{"formula": "rhombohedral LaCuO3", "case": "+2.4% uniaxial strain along [0001]", "xc": "r2SCAN+SOC", "V/N [Å^3/atom]": 11.6, "lab value": "unstrained LaCuO3 (R-3c): volume 11.54 Å³/atom (diffraction)"}
{"formula": "monoclinic Rb2InSbTe4", "sg": "#10", "xc": "DFT-r2SCAN", "V/N [Å^3/atom]": 36.9}
{"formula": "tetragonal beryllium cadmium zinc telluride Be2CdZnTe4", "sg": "#82", "xc": "r2SCAN+D4", "V/N [Å^3/atom]": 26.5}
{"formula": "Cd5HgSe4Te2", "sg": "P3m1", "case": "+4.5% uniaxial strain along [11-20]", "xc": "MACE-MPA-0+D3(BJ) (machine-learned potential)", "V/N [Å^3/atom]": 31.4}
{"formula": "rhombohedral In2Al5As4Bi3", "sg": "#160", "xc": "DFT-PBEsol", "V/N [Å^3/atom]": 28.0}
{"formula": "cubic Hg3SbS4", "sg": "#215", "xc": "optB88-vdW", "V/N [Å^3/atom]": 29.7}
{"formula": "tetragonal lithium mercury thallium selenide LiHg2TlSe4", "sg": "#121", "xc": "PET-MAD-S 1.6 (machine-learned potential)", "V/N [Å^3/atom]": 28.6}
{"formula": "tetragonal WGe2 (tungsten digermanide)", "sg": "#139", "case": "+0.5% uniaxial strain along [110]", "xc": "DFT-HSE06", "V/N [Å^3/atom]": 15.0}
{"formula": "gamma′-tetracobalt nitride", "xc": "SevenNet-l3i5 (machine-learned potential)", "V/N [Å^3/atom]": 10.3}
{"formula": "rhombohedral SnB2TiS6", "sg": "#148", "case": "+0.5% biaxial strain in the (0001) plane", "xc": "DFT-HSE06", "V/N [Å^3/atom]": 20.3}
{"formula": "orthorhombic titanium tantalum niobium carbide Ti2TaNbC4", "sg": "#47", "xc": "DFT-r2SCAN", "V/N [Å^3/atom]": 10.7}
{"formula": "tetragonal silver indium antimonide Ag5InSb", "sg": "#123", "xc": "WC", "V/N [Å^3/atom]": 20.1}
{"formula": "cubic Pt-Au-Al compound Pt3AuAl8", "sg": "#221", "xc": "LAK", "V/N [Å^3/atom]": 17.6}
{"formula": "NbB3", "sg": "R-3m", "xc": "DFT-PBEsol", "V/N [Å^3/atom]": 9.8}
{"formula": "trigonal Pb5SnS4Se2", "sg": "#164", "xc": "SevenNet-l3i5 (machine-learned potential)", "V/N [Å^3/atom]": 27.7}
{"formula": "Rb2TiCl4Br2", "sg": "I4/mmm", "xc": "DFT-r2SCAN", "V/N [Å^3/atom]": 29.6}
{"formula": "MgTiSiO5", "sg": "Cc", "xc": "r2SCAN+D3(BJ)", "V/N [Å^3/atom]": 11.0}
{"formula": "C2HgN2S2", "sg": "P21/c", "xc": "rVV10", "V/N [Å^3/atom]": 19.4, "lab value": "C2HgN2S2 (C2/m): volume 20.12 Å³/atom (diffraction)"}
{"formula": "tetragonal Rb4Li4TeSe3", "sg": "#107", "xc": "DFT-PBEsol", "V/N [Å^3/atom]": 27.2}
{"formula": "monoclinic CaWO4 (calcium tungstate)", "sg": "#13", "case": "-0.8% biaxial strain in the (100) plane", "xc": "vdW-DF-cx", "V/N [Å^3/atom]": 12.5, "lab value": "unstrained CaWO4 (I41/a): volume 13.02 Å³/atom (298 K, diffraction)"}
{"formula": "tetragonal titanium nitride Ti4N5", "sg": "#87", "xc": "DFT-PBEsol", "V/N [Å^3/atom]": 10.0}
{"formula": "monoclinic sodium nickel zinc oxide Na2NiZnO4", "sg": "#10", "case": "-2.4% uniaxial strain along [100]", "xc": "PET-MAD-S 1.6 (machine-learned potential)", "V/N [Å^3/atom]": 9.9}
{"formula": "monoclinic magnesium hafnium arsenide MgHfAs2", "sg": "#12", "xc": "MS-B86bl", "V/N [Å^3/atom]": 20.6}
{"formula": "rhombohedral HgPb3STe3", "sg": "#160", "xc": "DFT (LDA)", "V/N [Å^3/atom]": 38.1}